First-principles data

| crystal | symmetry | system | functional | remark | calculated lowest direct bandgap [eV] | observed |
|---|---|---|---|---|---|---|
| cubic Cs2KYCl6 | Fm-3m | - | GLLB-SC | - | 9.030 | - |
| orthorhombic Al3PAs2 | Imm2 | external pressure of 6 GPa | revPBE+D3(BJ) | - | 1.535 | - |
| rhombohedral InGaO3 | R32 | +1.5% (10-10) biaxial strain | DFT-PBEsol | - | 1.577 | unstrained InGaO3 (β-Ga2O3 type, C2/m): band gap = 3.3 eV (approximate) |
| monoclinic SnSi11 | Cm | - | GFN1-xTB (tight binding) | - | 0.456 | - |
| orthorhombic GeSiO4 | Cmmm | +3% [010] uniaxial strain | DFT-PBE | - | 2.463 | - |
| Ag2In2SSe3 | C2 | - | PBE+D3(BJ) | doubtful: the gap is so narrow that the bands may be crossed or inverted | 0.080 | - |
| monoclinic lithium metaniobate | C2/m | +0.8% [010] uniaxial strain | HSE06@PBE | - | 5.723 | unstrained LiNbO3 (R3c): smallest direct gap = 4.3 eV (single crystal, 298 K, direct transition) |
| cubic perovskite lead hafnium oxide | - | - | PBE+U | - | 2.477 | PbHfO3 (perovskite, Pbam): band gap = 3.4 eV (optical measurement) |
| trigonal In2GaN3 | P3m1 | - | DFT (r2SCAN) | - | 0.250 | - |
| monoclinic SnGeO4 | P2_1/c | -0.5% (001) biaxial strain | GLLB-SC | - | 3.054 | - |
| Bi2S3 | R-3m | +1.5% biaxial strain in the (0001) plane | GW (G₀W₀@PBE) | - | 0.996 | Bi2S3 (Pnma): smallest direct gap = 1.7 eV (electrodeposited film) |
| gamma-gallium monoselenide | - | -2% (0001) biaxial strain | PBE+D3(BJ) | - | 1.267 | unstrained GaSe (R3m): band gap = 2.01 eV (295 K, photoluminescence peak) |
| cubic Mg3CdTe4 | P-43m | [001], [110] shear strain component = +1.12% | DFT-PBEsol | - | 1.589 | Mg3CdTe4 (alloy, F-43m): band gap = 2.8 eV (film) |
| As2Se3 | - | sheet, +2.4% uniaxial strain along a shortest lattice vector, other dimensions held | DFT-PBEsol | - | 0.736 | - |
| trigonal YCu2GaO4 | P-3m1 | - | GW (G₀W₀@PBE) | - | 2.212 | - |
| MoWTe3S | - | sheet | rev-vdW-DF2 | - | 1.005 | - |